Calculated properties

* FeCo₂Ni (No. 123): DFT-PBEsol volume 10.6 Å³/atom
* Ag₄AlVO₆ (No. 22), under uniaxial strain of +1% in the [010] direction: PET-OMat-S (machine-learned potential) volume 12.6 Å³/atom
* AlPb₂NbO₆ (No. 38), ordering with Amm2 symmetry, 67% of pairs unlike: DFT-r2SCAN volume 12.3 Å³/atom
* AlB₃N₄ (No. 44), pressure: 2 GPa: PBE+D3(BJ) volume 9.7 Å³/atom
* 1T-HfS₂ (No. 164): DFT (LDA) volume 20.6 Å³/atom
* α-Ti₃Au: EAM (force field) volume 18.1 Å³/atom [observed: volume 17.83 Å³/atom (diffraction)]
* Sn₃Si₅C₄Ge₄ (No. 156), pressure: 10 GPa: DFT (LDA) volume 15.8 Å³/atom
* Fe₃Co₃Pb₂C₂ (No. 47), biaxial ε∥ = +1%, (100) plane: SevenNet-0 (machine-learned potential) volume 12.2 Å³/atom
* GaAs (No. 194): PET-MAD-S 1.6 (machine-learned potential) volume 19.2 Å³/atom [observed: GaAs (F-43m): volume 22.59 Å³/atom (diffraction)]
* fluorite-type AuGa₂: DFT-PBE volume 19.9 Å³/atom [observed: volume 18.57 Å³/atom (diffraction)]
* GaAl₃PSbAs₂ (No. 38): SevenNet-0+D3(BJ) (machine-learned potential) volume 23.2 Å³/atom
* B13Ge2 (R-3m): DFT-r2SCAN volume 9.3 Å³/atom